Calculated properties

According to MACE-MPA-0 (machine-learned potential), a palladium substitutional on platinum in rhombohedral PtTe (space group R3̄m, no. 166) (1 in 14) (remark: doubtful: it includes the strain energy of another functional's geometry) has a substitutional energy of 0.17 eV. According to PBE+D3(BJ), hexagonal Al₂TeSe (space group P6̄m2, no. 187) has a formation energy per atom of -0.44 eV/atom. At the DFT (LDA) level, rhombohedral TiNiSi₄(112̄0) (space group R3̄m, no. 166) (5.5 Å film) (remark: doubtful: it includes the strain energy of another functional's geometry) shows a surface energy σ of 1.83 J/m2. At the DFT-PBE level, a neutral cobalt-on-germanium antisite defect in rhombohedral Co₄GeSi₃ (space group R3, no. 146) (32-atom cell) shows an average outward breathing displacement of the defect's nearest neighbours of -0.029 angstrom and a maximum host-atom displacement of 0.098 angstrom. At the DFT-r2SCAN level, In2ScGaZn2O8 (space group Pm) (remark: doubtful: it includes the strain energy of another functional's geometry) shows a formation energy per atom of -2.14 eV/atom. According to DFT-PBEsol, a cadmium substitutional on gallium (site 2 of 2) in rhombohedral Ga₂AlInO₆ (space group R3, no. 146) (1 in 8) has a net spin magnetisation per cell of 0.998 μ_B and a maximum local spin moment of 0.086 μ_B. At the PW91 level, tetragonal NbP(110) (space group I4₁md, no. 109) (3.5 Å film) shows a WF of 4.33 eV. According to DFT-r2SCAN, an oxygen substitutional on nitrogen (3-fold site) in rhombohedral MgSiN₂ (space group R3m, no. 160) (1 in 14) has a theoretical largest energy gap near the Fermi level of 0.719 eV and a theoretical occupied-unoccupied gap of 0.719 eV. When undoped MgSiN2 (wurtzite-type superstructure, orthorhombic, Pna21) is measured, the band gap is 5.6 eV (powder, X-ray absorption and emission spectroscopy). According to DFT-PBE, orthorhombic AuCu(100) (space group Pmmn, no. 59) (5.6 Å film) (remark: doubtful: it includes the strain energy of another functional's geometry) has a surface energy σ of 1.13 J/m2. At the DFT-r2SCAN level, trigonal Ta₂Nb₂CN₃(112̄0) (space group P3m1, no. 156) (7.5 Å film) shows a WF of 4.36 eV. At the r²SCAN+D3(BJ) level, rhombohedral BiSbTe₃ (space group R3m, no. 160) shows a theoretical band-gap energy of 0.47 eV. According to DFT (LDA), a carbon substitutional on nitrogen (next to 4 Ge) in cubic Ge₅SiN₈ (space group F4̄3m, no. 216) (3.12% C) has a net spin magnetisation per cell of 1 μ_B and a maximum local spin moment of 0.380 μ_B. According to DFT-PBE, In2GaAs3 (space group P3m1) has a cell parameter a of 4.272 angstrom and a cell parameter along the c axis of 10.48 angstrom. At the DFT-PBE level, tetragonal ZrWTe₈ (space group P422, no. 89) shows a K0 of 32 GPa. According to DFT-PBEsol, cubic In(111) (space group Im3̄m, no. 229) (4.3 Å film) (remark: doubtful) has a DOS within ~0.2 eV of EF of 0.392 states/eV per atom. At the DFT (LDA) level, the (11-20) surface of Sn5C4Ge (space group R3m) (3.7 Å film) shows an ionization energy of 5.16 eV. At the PBE0+D3(BJ)-ATM level, a 2D form of rhombohedral GaS (space group R3̄m, no. 166) (1 layer) shows a theoretical direct gap Eg,dir of 4.319 eV. Experimentally, GaS (3-layer polytype, R-3m) has a band gap of 2.55 eV (film, room-temperature photoluminescence). According to DFT-PBEsol, a 2D form of CdI2-type PtO₂ (2 layers) has an electron affinity (EA) of 5.69 eV. According to DFT-PBEsol, monoclinic FeAs₄ (space group C2/c, no. 15) has a formation energy per atom of -0.15 eV/atom. At the DFT (LDA) level, NbSiC2 (space group P3m1) shows a DOS within ~0.4 eV of EF of 0.371 states/eV per atom. According to DFT-PBE, γ-Ge3N4 (space group Fd-3m) has a theoretical band-gap energy of 1.87 eV. At the DFT (LDA) level, an arsenic substitutional on silicon in orthorhombic PtSi (space group Pnma, no. 62) (1 in 16) (remark: doubtful: it includes the strain energy of another functional's geometry) shows a substitutional energy of 1.28 eV. According to DFT-PBEsol, Pb2SeTe (space group R-3m) has a cell parameter a of 4.436 angstrom and a cell parameter along the c axis of 21.69 angstrom. At the DFT-PBE level, hexagonal TaNbC₂(112̄0) (space group P6̄m2, no. 187) (3.7 Å film) shows a surface energy σ of 2.12 J/m2. According to PBEsol+D3, the (11-20) surface of Al2NP (space group P3m1) (3.5 Å film) (remark: doubtful: it includes the strain energy of another functional's geometry) has a surface energy σ of 0.74 J/m2. According to DFT-PBE, hexagonal Ta₆In₅ (space group P6₃/mmc, no. 194) has an atomic volume of 20.1 Å^3/atom. According to HSEsol, the (001) surface of HfTiO4 (space group P2/c) (10.1 Å film) has a theoretical band-gap energy of 3.71 eV. In experiments on HfTiO4 (orthorhombic, Pbcn), the optical gap is 3.42 eV (film, annealed, indirect allowed transition, XPS Hf:Ti 0.38:0.62, optical absorption). At the DFT-PBE level, the (100) surface of MoRuN2 (space group Pnnm) (4.9 Å film) shows a surface energy σ of 0.69 J/m2. At the DFT-PBE level, neutral interstitial nitrogen in rhombohedral Mg₄InSb (space group R3̄m, no. 166) (24-atom cell, from the pure elements) shows a defect formation energy of -0.49 eV. According to DFT-PBE, half-Heusler MgNiBi(110) (6.7 Å film) has a WF of 4.11 eV. According to DFT-PBE, monoclinic Hg₄SnGeSe₈ (space group C2, no. 5) has an electron effective mass m* of 0.06 m_0. At the DFT-PBEsol level, neutral interstitial gallium in trigonal In₃Ga₂AlAs₆ (space group P3m1, no. 156) (36-atom cell) (remark: doubtful) shows a net spin magnetisation per cell of 0.345 μ_B and a maximum local spin moment of 0.022 μ_B.